First-principles data

| formula | symmetry | case | experiment | theory | remark | result |
|---|---|---|---|---|---|---|
| Fe5Co3 | I4/mmm | - | - | r²SCAN | - | density of electronic states g(E) within roughly 0.2 eV on either side of the Fermi level 0.278 states/eV per atom; near-EF spin polarization -4.62 %; largest local spin magnetic moment μ_spin 2.957 μB |
| Sc2O (101) | I41/amd | film thickness 11.9 Å | - | r²SCAN | - | density of electronic states g(E) within roughly 0.2 eV on either side of the Fermi level 0.818 states/eV per atom |
| YNi4GaAl2 | R-3m | - | - | HSEsol | - | density of electronic states g(E) within roughly 0.2 eV on either side of the Fermi level 0.291 states/eV per atom |
| YAlC (110) | Cmcm | film thickness 16.2 Å | - | HSE06 | - | density of electronic states g(E) within roughly 0.2 eV on either side of the Fermi level 0.287 states/eV per atom |
| UAsS | I4/mmm | - | UAsS (P4/nmm): ordered moment 1.24 μB (for U, by neutron scattering) | HSE06 | - | density of electronic states g(E) within roughly 0.2 eV on either side of the Fermi level 0.409 states/eV per atom; near-EF spin polarization 71.83 %; largest local spin magnetic moment μ_spin 2.285 μB |
| Sc2PtSn | P21/m | - | - | r2SCAN+SOC | - | density of electronic states g(E) within roughly 0.2 eV on either side of the Fermi level 0.215 states/eV per atom |
| PdCuZnAl (110) | F-43m | film thickness 8.4 Å | - | PBEsol | - | density of electronic states g(E) within roughly 0.2 eV on either side of the Fermi level 0.347 states/eV per atom |
| Ba2IrO3 (100) | Immm | film thickness 7.7 Å | - | PBEsol | - | density of electronic states g(E) within roughly 0.2 eV on either side of the Fermi level 0.954 states/eV per atom |
| La2Rh (11-20) | R-3m | film thickness 4.2 Å | - | r2SCAN+SOC | - | density of electronic states g(E) within roughly 0.2 eV on either side of the Fermi level 1.474 states/eV per atom |
| hcp Sn (0001) | P63/mmc | film thickness 5.3 Å | - | HSE12 | - | density of electronic states g(E) within roughly 0.2 eV on either side of the Fermi level 0.345 states/eV per atom |
| YZnGa3 (100) | I4mm | film thickness 10.4 Å | - | HSE06 | - | density of electronic states g(E) within roughly 0.2 eV on either side of the Fermi level 0.220 states/eV per atom |
| Sc3Pt3CuGe2 | P-62m | (10-10) surface, 11.4 Å film | - | r2SCAN+SOC | - | density of electronic states g(E) within roughly 0.2 eV on either side of the Fermi level 0.609 states/eV per atom |
| Sc2AsSe | - | (11-20) film, around 10 Å thick, {110} surface in the parent cubic setting, substitutional Lu on the outermost Sc sites | - | PBEsol | - | density of electronic states g(E) within roughly 0.2 eV on either side of the Fermi level 0.442 states/eV per atom |
| RuRh3 (0001) | P63/mmc | film thickness 4.3 Å | - | rev-vdW-DF2 | doubtful | density of electronic states g(E) within roughly 0.2 eV on either side of the Fermi level 1.948 states/eV per atom |
| Heusler TiPd2Al | Fm-3m | (110) surface, 15.3 Å film | - | HISS | - | density of electronic states g(E) within roughly 0.2 eV on either side of the Fermi level 0.456 states/eV per atom |
| HfMoSi | P-62m | - | - | HSE06 | - | density of electronic states g(E) within roughly 0.2 eV on either side of the Fermi level 0.769 states/eV per atom |
| Sr2MgAg | P4/mmm | - | - | PBEsol | - | density of electronic states g(E) within roughly 0.2 eV on either side of the Fermi level 0.868 states/eV per atom; VRH shear modulus G 13.94 GPa; VRH-averaged elastic modulus E 35.40 GPa; c11 43.59 GPa; c12 15.99 GPa; c13 20.36 GPa |
| Ir2Cu3Al3 | P3m1 | - | - | r2SCAN+SOC | - | density of electronic states g(E) within roughly 0.2 eV on either side of the Fermi level 0.313 states/eV per atom |
| Sc3ZnAl3Ge2 (10-10) | P-62m | film thickness 17.6 Å | - | HSE06 | - | density of electronic states g(E) within roughly 0.2 eV on either side of the Fermi level 0.300 states/eV per atom |
| Y3AgZn2 (101) | P4/mmm | film thickness 10.1 Å | - | HISS | - | density of electronic states g(E) within roughly 0.2 eV on either side of the Fermi level 0.677 states/eV per atom |
| IrPt2Sn4 | R-3m | - | - | r²SCAN | - | density of electronic states g(E) within roughly 0.2 eV on either side of the Fermi level 0.325 states/eV per atom |
| Ti2VSi2Ge (010) | Cmmm | film thickness 8.6 Å | - | HSE06 | - | density of electronic states g(E) within roughly 0.2 eV on either side of the Fermi level 0.388 states/eV per atom |
| CdSnBi2 | I-42d | - | - | PBEsol | - | density of electronic states g(E) within roughly 0.2 eV on either side of the Fermi level 0.104 states/eV per atom; VRH shear modulus G 12.11 GPa; VRH-averaged elastic modulus E 32.73 GPa; c11 46.63 GPa; c12 32.23 GPa; c13 31.49 GPa |
| SrIrCuO5 (010) | C2/c | film thickness 9.4 Å | - | PBEsol | - | density of electronic states g(E) within roughly 0.2 eV on either side of the Fermi level 0.659 states/eV per atom; largest local spin magnetic moment μ_spin 0.000 μB |